compound & symmetry & system & measured & method & remark & result \\
\hline
monoclinic C2 Si1 Ta1 & Pm, #6 & - & - & PBEsol & doubtful: it includes the strain energy of another functional's geometry & ΔE$_{f}$ 0.09 eV/atom \\
rhombohedral ordered CdSe$_{0.5}$Te$_{0.5}$ & R3m, #160 & - & - & r2SCAN & - & volume 32.0 Å3/atom \\
orthorhombic ordered Ge$_{1.5}$Si$_{1.5}$N$_{4}$ & Imm2, #44 & +3% biaxial (001) strain at constant perpendicular cell length & - & r2SCAN & - & mean distance to the closest neighbouring atom 1.888 Å; minimum first-shell distance around N 1.828 Å; first-shell N bond distance (max.) 2.030 Å \\
spinel Y$_{2}$CdS$_{4}$ & Fd$\bar{3}$m, #227 & - & - & r2SCAN+D3(BJ)-ATM & - & frequency of the lowest Γ-point optical mode (negative values denote imaginary frequencies) 58.87 cm^-1; relative permittivity ε$_{r}$ (electronic contribution, averaged over directions) 5.546; n$_{∞}$ (orientational average) 2.355; Δn (n$_{e}$ − n$_{o}$) 0.000 \\
Co3NiSi8 & Cmmm & at 8 GPa & - & PBE & - & length of lattice vector a 7.500 Å; length of lattice vector b 10.59 Å; c lattice constant 3.737 Å; density 5.149 g cm⁻³; mean distance to the closest neighbouring atom 2.282 Å; minimum first-shell distance around Ni 2.308 Å \\
rhombohedral Ta3 Zr2 & R$\bar{3}$m, #166 & - & - & PET-OMat-S (machine-learned potential) & - & stiffness matrix element C44 13.05 GPa \\
Mn2P & P-62m & spins ferromagnetic & Mn2P (P-62m): ordered moment = 0.84 μB (powder, for Mn, neutron diffraction) & WC & - & spin polarisation of the electronic states near the Fermi level 33.80 %; largest local spin magnetic moment μ$_{spin}$ 2.403 μ_B \\
orthorhombic B2 Nb1 O12 Ta2 Tl3 & Amm2, #38 & - & - & SevenNet-l3i5 (machine-learned potential) & - & frequency of the lowest Γ-point optical mode (negative values denote imaginary frequencies) -133.9 cm^-1 \\
monoclinic Ge2 Se3 Sn4 Te3 & P2/m, #10 & at 2 GPa & - & r2SCAN & - & volume 27.0 Å3/atom \\
benitoite-type BaTiSi$_{3}$O$_{9}$ & - & +0.5% biaxial strain parallel to (10$\bar{1}$0) & unstrained BaTiSi3O9 (P-6c2): volume = 13.31 Å³/atom (diffraction) & PBEsol & - & volume 13.6 Å3/atom \\
hexagonal La1 Ru3 Sb1 Si1 & P$\bar{6}$m2, #187 & - & - & PET-OMAD-S (machine-learned potential) & - & VRH shear modulus G 68.00 GPa; VRH-averaged elastic modulus E 178.9 GPa; stiffness matrix element C11 221.0 GPa; stiffness matrix element C12 109.2 GPa; stiffness matrix element C13 129.9 GPa; stiffness matrix element C33 298.3 GPa \\
monoclinic Al2 In1 N4 Sc1 & P2/m, #10 & - & - & HSE06 & - & calculated smallest direct gap 3.210 eV \\